G0W0@r²SCAN (with r²SCAN's spin-orbit coupling added) gives wurtz-stannite AgCd2GaS4 a calculated min. direct gap (G0W0, incl. SOC) of 2.40 eV and a calculated G0W0+SOC direct–fundamental gap difference of 0.00 eV. r²SCAN+U predicts that NiGeTeO6 (space group P4_2nm) (temperature: 300) (remark: without scattering by spins) has a phonon thermal conductivity κph in the direction where it is highest, from the Boltzmann equation with r2SCAN+U at 300 K of 29.16 W/m-K, an average lattice thermal conductivity of the isotopically pure crystal at 300 K (BTE, r2SCAN+U) of 27.10 W/m-K, a lattice thermal conductivity along the a axis at 300 K from the Boltzmann transport equation with r2SCAN+U of 24.72 W/m-K, a κ_lat,b (300 K, BTE, r²SCAN+U) of 24.72 W/m-K and a phonon thermal conductivity in the c direction at 300 K from the BTE with r2SCAN+U force constants of 29.16 W/m-K. r²SCAN predicts that MgSnAsP (102) (space group I2_12_12_1) has a VBM depth below vacuum of 5.36 eV. r²SCAN+rVV10 gives gamma-Bi2MoO6 a shear modulus G of 51 GPa and a tensile modulus of 118 GPa. r²SCAN gives UHf4C5 (space group R-3m) a maximum on-site magnetic moment of 1.09 μB, a saturation magnetization of 0.00 T, a spin polarization ratio at the Fermi energy (absolute value) of 0.00 % and an energetic preference for ferromagnetism over the lowest-lying alternative ordering of -6 meV per magnetic atom. As measured, ZnGeN2 (Pna21) has a band gap of 3.2 eV (powder, diffuse reflectance at room temperature). HSE predicts that beta-NaFeO2-type ZnGeN2 has a calculated direct gap Eg^dir of 3.25 eV. r²SCAN+U gives Mg14ZnVO16 (space group P4/mmm) a formation energy from the elements of -2.90 eV per atom. r²SCAN gives Ca2Tl2N (space group P-3m1) a ρ(300 K) of 77.3 μΩ cm. Boltzmann equation in r²SCAN predicts that Ca2ZrO4 (space group Pbam) has an off-diagonal share of the lattice thermal conductivity at 300 K from r2SCAN Boltzmann transport of 5.13 %, a κL,max/κL,min (r2SCAN, 300 K) of 2.09, a smallest principal value of the lattice thermal conductivity tensor at 300 K calculated with the r²SCAN functional of 6.38 W/m-K, a mean phonon Γ/ω (r2SCAN, 300 K) of 2.0 % and an average lattice thermal conductivity at 300 K from the Boltzmann transport equation with r2SCAN of 8.83 W/m-K. r²SCAN predicts that Sc3Cu4Si4 (space group Immm) has a shear modulus G of 90 GPa and a tensile modulus of 218 GPa. r²SCAN, initial state alone gives Hf2TiO6 (space group P42/mnm) (element: O) an average O 1s binding energy in the initial-state approximation of 526.67 eV and a span of 1s core-level energies over all oxygen sites without final-state effects of 0.16 eV. r²SCAN gives BaPtGaSn2 (101) (space group I4mm) an E_surf of 0.80 J/m2. r²SCANh gives Cu2BeGeS4 (space group I-42m) a formation energy from the elements of -0.63 eV per atom. r²SCAN+rVV10, from the Fermi surface predicts that Sn5SbTe4 (space group I4/m) has an average unscreened plasma frequency of 3.91 eV. r²SCAN gives Mg4Pt2GaGe (space group P-4m2) a formation energy from the elements of -0.49 eV per atom. Boltzmann equation in r²SCAN+rVV10, with In's mass set to 27 gives Y3InTe2 (space group Immm) (temperature: 300, mass of: In, mass: 27.0) (remark: without scattering by electrons; metallic, and in good metals electrons carry most of the heat; the lattice part leaves out scattering by electrons, so may be too high) a κl,avg (300 K, BTE, r2SCAN, mass of one element modified) of 18.85 W/m-K, a lattice thermal conductivity along the most conductive direction at 300 K (BTE, r2SCAN, atomic mass of one element changed) of 24.05 W/m-K, a lattice thermal conductivity along the least conductive direction at 300 K (BTE, r2SCAN, one element's atomic mass modified) of 16.09 W/m-K, a κ_lat anisotropy ratio (max/min) at 300 K from the r2SCAN phonon BTE with mass substitution on a single element of 1.50, an isotopically pure average lattice thermal conductivity at 300 K (r2SCAN, BTE, one element's mass changed) of 19.29 W/m-K and a lattice thermal conductivity along the a axis at 300 K from the Boltzmann transport equation in r2SCAN with the atomic mass of one element changed of 16.41 W/m-K.